With PBEsol, we obtain for SnPb3STe3 in P3m1 a CBM effective mass of 0.26 m_e.
With HSE06, we obtain for Al5N3O3 in Pmm2 a calculated energy gap of 5.04 eV.
Calculations on SrCaMgPAs in Cmc21 (+3.6% biaxial strain in the (100) plane, other dimensions held) with PBEsol+D3(BJ) yield a hole effective mass (harmonic mean over directions) of 0.390 m_e.
With r2SCAN, we obtain for La2Ga4Si4ON in P4/mmm a calculated energy gap of 0.00 eV.
Experimentally, Co2MnGa (Fm-3m) has a saturation moment per atom of 1 μB (L21 full Heusler, single crystal, SQUID magnetometry). With LDA, we obtain for Heusler Co2MnGa in Fm-3m a net magnetic moment μ of 1.02 Bohr magnetons per atom.
With PET-MAD-S 1.6 (machine-learned potential), we obtain for ordered Hg0.5Cd0.5S0.5Te0.5 in R3m a minimum optical phonon frequency ω_min at the Γ point (imaginary modes negative) of 21.23 1/cm.
Calculations on Mn4GaC2As in P-6m2 with MACE-MPA-0 (machine-learned potential) yield a bulk elastic modulus of 76 GPa.
With HSE06, we obtain for Mg2Al6N in Fm-3m (lattice parameters set to Mg2Sc6N values) a calculated energy gap of 0.00 eV.